Simulation summary

Formula & Space group & System & Theory & Remark & Result & measured \\
\hline
NaMgCuF6 & P312 & - & MVS & - & highest spin magnetic moment among all atomic sites 1.168 Bohr magnetons & - \\
CaPt2AlGe & P4/nmm & (100)-oriented surface, thickness t = 8.2 Å & rMS-RPBEl & doubtful: it includes the strain energy of another functional's geometry & surface formation energy 1.06 J m⁻² & - \\
SnS & I4/m & (100)-oriented surface, thickness t = 11.1 Å & PBEsol & - & E_vac − E_VBM 5.17 eV & SnS (Pnma): ionisation energy = 4.71 eV (single crystal, (100) face, XPS valence band edge and secondary electron cutoff) \\
MgSc6Cu5 & Cmmm & - & HSE06 & doubtful: it includes the strain energy of another functional's geometry & formation energy per atom -0.21 eV per atom & - \\
Ag2SO3 & P21/c & Sb substituting for S, 1 in 8 & r2SCAN+rVV10 & - & total spin moment ms of the cell 0.974 Bohr magnetons; highest spin magnetic moment among all atomic sites 0.169 Bohr magnetons & - \\
TiMoN & I41md & - & r²SCAN & - & volume per atom 12.0 Å³/atom & - \\
HgZnO2 & R-3m & - & PBE0 & - & calculated band gap 3.09 eV & - \\
Ta3Ag2 & - & (110) thin film, approximately 7 Å thick, with Cu on the outermost Ag sites & HSE12s & - & D(E) averaged from about 0.2 eV below to about 0.2 eV above EF 0.536 states/eV per atom & - \\